MgTe2O5 (Pbcn)
functional: r²SCAN+rVV10
volume: 14.3 Å³/atom
expt.: volume = 14.44 Å³/atom (295 K, diffraction)